DFT results

We ran DFT (PBE) on Cs2OsO2Cl4 in C2/m and found that its volume is 31 Å³/atom. We ran rev-vdW-DF2 on Sn6As2Te3 in R-3m and found that its volume is 29 Å³/atom. We ran r2SCAN+U+rVV10 on LaAcNiO4 in I4mm and found that its volume is 14 Å³/atom. When Ba4Mo13O14N7 in P4/mmm is calculated with DFT (r2SCAN), the volume is 12 Å³/atom. We ran DFT (r2SCAN) on LaPtAs2 in Pnma and found that its volume is 22 Å³/atom. When Sr2AuP in Fm-3m is calculated with DFT (r2SCAN), the volume is 26 Å³/atom. When Cr3Ir4O14 in Pnnm is calculated with r2SCAN+U, the volume is 10 Å³/atom. When huntite-type GdAl3(BO3)4 is calculated with DFT (r2SCAN), the volume is 9 Å³/atom. Experimentally, it has a volume of 9.06 Å³/atom (diffraction). We ran DFT (PBE) on Li2TiO3 in Cmc2_1 and found that its volume is 11 Å³/atom. Experimentally, Li2TiO3 (C2/c) has a volume of 8.86 Å³/atom (diffraction). When NaVReO6 in F-43m is calculated with DFT (PBE), the volume is 12 Å³/atom. We ran DFT (r2SCAN) on NaBa2Cd2Bi4 in C2/m (treated as non-magnetic) and found that its volume is 35 Å³/atom. We ran DFT (PBE) on Sr3H2Br4 in P21/m and found that its volume is 27 Å³/atom. We ran DFT (r2SCAN) on β-Fe4Se5 and found that its volume is 24 Å³/atom. When LiB3 in P4/mbm is calculated with DFT (r2SCAN), the volume is 9 Å³/atom. We ran r2SCAN+rVV10 on As2OS2 in Cm and found that its volume is 25 Å³/atom. We ran DFT (r2SCAN) on TiNi4Si in Cmmm and found that its volume is 12 Å³/atom. When KAgTe in Pnma is calculated with r2SCAN+rVV10, the volume is 28 Å³/atom. We ran r2SCAN+rVV10 on SrRhP in P-6m2 and found that its volume is 21 Å³/atom. We ran DFT (r2SCAN) on Ca2AsCl in R-3m and found that its volume is 27 Å³/atom. When Si5As2P2H8 in C2 is calculated with DFT (r2SCAN), the volume is 17 Å³/atom. When Ni2MnTeO6 in R3 is calculated with DFT (r2SCAN), the volume is 11 Å³/atom. When Ta2OsIrSi2 in P21/m is calculated with DFT (PBE), the volume is 15 Å³/atom. We ran DFT (r2SCAN) on Li5AlO4 in I-42m and found that its volume is 9 Å³/atom. Experimentally, Li5AlO4 (Pmmn) has a volume of 9.35 Å³/atom (diffraction). When TaVMoOs in F-43m is calculated with DFT (r2SCAN), the volume is 15 Å³/atom.